DFT results

Within DFT (PBEsol), ordered Hf0.75Ti0.25C (Pmmm, #47) (+1% (001) biaxial strain) is found to have a volume of 11.9 Å³/atom.

Within DFT (PBEsol), ordered NiGe0.25Si0.75 (R3, #146) (-1% (11-20) biaxial strain) is found to have a calculated band gap of 0.00 eV.

ordered Hf0.5Zr0.5C (P4/mmm, #123) was studied in r2SCAN meta-GGA, where its formation energy equals -1.12 eV/atom.

BaSrCr2O6 (Fm-3m) was studied in DFT (PBEsol) (remark: not the ground state), where its density of states within about 0.2 eV of the Fermi level equals 0.714 states/eV per atom, its spin polarisation near the Fermi level equals 90.92 % and its largest spin moment on one atom equals 1.828 μB.

PbFe2TiO6 (R3, #146) was studied in DFT (PBE) (remark: doubtful), where its hole mass (harmonic mean over directions) equals 2.082 m_e.

ordered Cs0.5Na0.5I (P-3m1, #164) (in the CsInI2 lattice) was studied in r2SCAN meta-GGA, where its calculated band gap equals 4.05 eV.

Within DFT (PBE), a nanosheet of VNbS4 is found to have a work function of 5.94 eV.

H2CdTiO4 (Pm) was studied in DFT (PBE), where its hole mass (harmonic mean over directions) equals 1.091 m_e.

Within MACE-MPA-0+D3(BJ) (machine-learned potential), BaPbHf2O6 (P4/mmm, #123) (at 7.5 GPa) is found to have a volume of 13.8 Å³/atom.

Within GW (G0W0@PBE), BeBr2 (P3121, #152) is found to have a calculated band gap of 7.36 eV.

Pb3NP (Pm-3m, #221) was studied in DFT (PBEsol), where its volume equals 23.6 Å³/atom.

ordered HgS0.25Se0.5Te0.25 (P3m1, #156) was studied in r2SCAN meta-GGA (remark: without LO-TO splitting), where its highest zone-center phonon equals 247 cm-1.

Within DFT (PBE), ordered CsCl0.25Br0.75 (Cmmm, #65) (-0.5% (001) biaxial strain) is found to have an energy relative to the unstrained cell of 0.223 meV/atom and a mean in-plane stress, positive in tension of -0.160 GPa.

Mo3SnS5Se3 (P3m1, #156) was studied in PET-OMAD-S+D3(BJ) (machine-learned potential), where its elastic constant C44 equals 21.30 GPa.

Within r2SCAN meta-GGA, rutile GeO2 (P42/mnm) (+1% biaxial strain in the (001) plane) is found to have a static dielectric constant of 13.8. As measured, unstrained GeO2 (P42/mnm) has a static permittivity of 14.5 (single crystal, in the basal plane, infrared reflectance).

Al2NP (R3m) was studied in r²SCAN+D3(BJ)-ATM, where its lowest optical phonon at the zone centre (negative if imaginary) equals 161.0 cm⁻¹.

Within DFT (PBE), ordered GeS0.25Se0.25Te0.5 (P2/m, #10) is found to have a bulk modulus of 54 GPa.

Pt3PdGeSi3 (Pm, #6) (+1.5% (010) biaxial strain) was studied in DFT (PBE), where its longest distance from Ge to its first shell of neighbours equals 2.947 Å and its strain normal to the (010) plane equals -1.738 %.

BaSnO2 (P4mm, #99) was studied in DFT (PBE), where its electron effective mass equals 0.45 m_e.

Within DFT (PBEsol), wurtzite CdTe is found to have a volume of 33.9 Å³/atom. Experimentally, CdTe (F-43m) has a volume of 34.01 Å³/atom (diffraction).

Within PET-OMat-S (machine-learned potential), Hf2W2C3 (R-3m, #166) is found to have a lowest optical phonon at the zone centre (negative if imaginary) of 41.07 cm⁻¹.

CaTaNb2O6 (Amm2) (-4.5% biaxial strain in the (100) plane, other dimensions held) was studied in DFT (PBEsol), where its mean distance to the nearest neighbour equals 1.981 Å, its shortest distance from Nb to its first shell of neighbours equals 1.872 Å and its longest distance from Nb to its first shell of neighbours equals 2.103 Å.

Within SevenNet-l3i5+D3(BJ) (machine-learned potential), PbSiP2 (P3m1, #156) (+0.8% (0001) biaxial strain) is found to have a volume of 24.9 Å³/atom.

ordered EuS0.5Te0.5 (P4/mmm, #123) was studied in SevenNet-l3i5 (machine-learned potential), where its lowest optical phonon at the zone centre (negative if imaginary) equals 27.02 cm⁻¹.